Benchmark for Co7(HPO4)4(PO4)2 (P-1)

Volume
- calculated, r2SCAN+U: 10.3 Å³/atom
- lab: 10.27 Å³/atom (diffraction)